Pb substituting for Ag in AgAlSe2 [P-4m2] (1 in 8) was studied in DFT (LDA), where its calculated largest energy gap near the Fermi level equals 0.753 eV and its calculated energy gap between occupied and unoccupied states equals 0.000 eV. In the lab, undoped AgAlSe2 (I-42d) shows a band gap of 2.55 eV.
BaFeO6I [No. 149] was studied in DFT-HSE06 (remark: not the ground state), where its calculated largest energy gap near the Fermi level equals 2.994 eV, its calculated energy gap between occupied and unoccupied states equals 2.994 eV and its largest single-site spin moment (m_max) equals 4.174 μ_B.
Within GW (G0W0@r2SCAN), the S_O defect (next to 3 Li and 3 Nb) in cation-ordered rock-salt Li3NbO4 (1 of 16 replaced) is found to have a calculated largest energy gap near the Fermi level of 5.402 eV and a calculated energy gap between occupied and unoccupied states of 5.402 eV.
Within DD-r2SCANH, the Mg_V defect in shcherbinaite (V2O5) (1 of 8 replaced) (remark: doubtful: the cell's symmetry or starting geometry may have kept it from a lower structure) is found to have a calculated largest energy gap near the Fermi level of 1.660 eV, a calculated energy gap between occupied and unoccupied states of 1.660 eV, a total spin magnetic moment of the cell of 3 μ_B and a largest single-site spin moment (m_max) of 1.927 μ_B. Measurements on undoped V2O5 (orthorhombic Pmmn) find an optical gap of 2.11 eV (powder, 300 K, UV-vis diffuse reflectance).